Cr2Ni (Fd-3m) by HSE (remark: without LO-TO splitting) → highest-frequency Γ mode without LO–TO splitting 278 cm⁻¹
Ga4Al4TeSe7 (P3m1), -2% uniaxial strain along [11-20] by r²SCAN+D3(BJ) (remark: without LO-TO splitting) → highest-frequency Γ mode without LO–TO splitting 462 cm⁻¹
Hg<sub>3</sub>In<sub>3</sub>As<sub>2</sub>PSe<sub>3</sub> (Cm), +4.5% biaxial strain parallel to (010) by optPBE-vdW (remark: without LO-TO splitting) → highest-frequency Γ mode without LO–TO splitting 276 cm⁻¹
CuCrO2 (Cmcm), at 6 GPa by MACE-MPA-0+D3(BJ) (machine-learned potential) (remark: doubtful: it relaxed to a cell whose proportions differ from the given one's by over 8%) → atomic volume 11 A^3/atom; vs experiment: CuCrO2 (R-3m) at ambient pressure: volume 10.91 Å³/atom (diffraction)
ordered GaP<sub>0.2</sub>As<sub>0.6</sub>Sb<sub>0.2</sub> (Imm2) by sX-LDA → calculated band gap 0.8 eV
ZrMoSe2Te2 (P-6m2) by rVV10 → lowest ω<sub>opt</sub>(Γ) (< 0 if imaginary) 18.80 cm⁻¹
RuPt<sub>3</sub> (P4/mmm) by GGA-PBEsol → lowest ω<sub>opt</sub>(Γ) (< 0 if imaginary) 86.17 cm⁻¹
ScNbO4 (C2/m) by MS-PBEl (remark: doubtful: it includes the strain energy of another functional's geometry) → E<sub>form</sub> -3.1 eV atom⁻¹
Be<sub>2</sub>LiGaSe<sub>4</sub> (I-42m) by GGA-PBEsol → E<sub>form</sub> -0.8 eV atom⁻¹
Ga<sub>3</sub>AlAsBi<sub>3</sub> (Pmm2) by GGA-PBEsol → electronic density of states near the Fermi level (within about 0.2 eV) 0.053 states/eV per atom, shear modulus (VRH average) 24.14 GPa, VRH-averaged elastic modulus E 61.92 GPa, ν<sub>H</sub> 0.282, longitudinal wave velocity of the polycrystalline aggregate 3.457 km s⁻¹, transverse wave speed c<sub>T</sub> in a polycrystalline solid 1.904 km s⁻¹
ordered Cs<sub>0.5</sub>Rb<sub>0.5</sub>Se (Pmc2<sub>1</sub>) by r²SCAN+D3(BJ) → orientationally averaged effective hole mass (harmonic average) 0.902 m_0
ordered GeS<sub>0.5</sub>Te<sub>0.5</sub> (Cm), +0.5% biaxial strain parallel to (001) by LDA → atomic volume 23 A^3/atom
ordered WSe<sub>1.5</sub>Te<sub>0.5</sub> (P3m1), +3% biaxial strain in (0001), no Poisson relaxation by GW (G0W0@PBEsol) → calculated minimum direct band gap 1.155 eV
Co<sub>3</sub>NiAl<sub>8</sub> (Pm-3m) by PET-OMat-S (machine-learned potential) → shear modulus (VRH average) 45.13 GPa, VRH-averaged elastic modulus E 119.4 GPa, Γ-point frequency of the computational cell's topmost phonon branch 322.7 cm⁻¹, mixing enthalpy with respect to Fm-3m CoAl<sub>2</sub> and Fm-3m NiAl<sub>2</sub> -1.092 meV/atom, ν<sub>H</sub> 0.323, longitudinal wave velocity of the polycrystalline aggregate 6.470 km s⁻¹
Sr<sub>3</sub>Ti<sub>2</sub>ZrO<sub>9</sub> (P-3m1), +1.2% biaxial strain parallel to (0001) by r²SCAN → E(ε) − E(0) 3.897 meV/atom, avg. in-plane stress (+ = tension) 4.058 GPa
Hg5SSe4 (R3m) by HSE → atomic volume 29 A^3/atom
ordered HgSe<sub>0.5</sub>Te<sub>0.5</sub> (P3m1), +2.25% uniaxial deformation along [1-100] by BEEF-vdW → E(ε) − E(0) 1.370 meV/atom, uniaxial stress σ (positive in tension) 0.607 GPa
SnCGeSi<sub>5</sub> (Pmm2), [001]–[010] shear strain: +6.75% by GFN1-xTB (tight binding) → lowest ω<sub>opt</sub>(Γ) (< 0 if imaginary) 52.31 cm⁻¹
TaCu<sub>2</sub>In (Fm-3m) by PET-OMat-S (machine-learned potential) → atomic volume 16 A^3/atom
KNaZnS2 (C2/c) by optPBE-vdW → E<sub>form</sub> -1.2 eV atom⁻¹
ordered NaIn<sub>2</sub>I<sub>1.5</sub>Cl<sub>1.5</sub> (C2) by r²SCAN → density ρ 4.188 g cm⁻³, mean nearest-neighbour (NN) spacing 2.951 Å, lattice parameter a 7.378 Å, b-axis length 14.88 Å, unit-cell edge length c 7.817 Å, cell angle beta (conventional cell) 113.5 °
Sn<sub>4</sub>MgSe<sub>2</sub>Te<sub>3</sub> (R3m), in the Pb<sub>4</sub>MgSe<sub>2</sub>Te<sub>3</sub> lattice by GGA-PBEsol → lowest ω<sub>opt</sub>(Γ) (< 0 if imaginary) 31.22 cm⁻¹
Zr<sub>2</sub>ReRh (P4/mmm), in the Zr<sub>2</sub>FeRh lattice by GGA-PBEsol → electronic density of states near the Fermi level (within about 0.2 eV) 0.275 states/eV per atom
Cd<sub>4</sub>Hg<sub>2</sub>S<sub>3</sub>TeSe<sub>2</sub> (Cm) by SG4 → lowest ω<sub>opt</sub>(Γ) (< 0 if imaginary) 21.32 cm⁻¹
CuSnBi (F-43m) by optB88-vdW → atomic volume 25 A^3/atom
Y<sub>6</sub>In<sub>2</sub>GaP<sub>3</sub> (C2/m), +1% biaxial strain parallel to (010) by r²SCAN → distance from Y to its farthest first-shell neighbor 3.216 Å, (010) out-of-plane strain -0.661 %
SnSi7 (R3) by GGA-PBEsol → compression modulus 77 GPa
AlB (R-3m) by r²SCAN → phonon contribution to the basal-plane electrical resistivity at room temperature 3.629 uOhm cm, phonon resistivity ρ<sub>ph</sub> parallel to c at room temperature 5.815 uOhm cm, electron-phonon coupling constant λ 0.489, electron mean free path (EMFP) at room temperature 20.36 nm
Zr<sub>3</sub>InB (Pm-3m) by LDA → E<sub>form</sub> -0.4 eV atom⁻¹
Ga<sub>2</sub>AlNP<sub>2</sub> (Imm2) by PET-OMat-S (machine-learned potential) → atomic volume 17 A^3/atom
ordered BeGeP<sub>1.5</sub>Sb<sub>0.5</sub> (C2) by HSE → atomic volume 19 A^3/atom
B8 aluminum phosphide, P = 2 GPa by GFN1-xTB (tight binding) → atomic volume 17 A^3/atom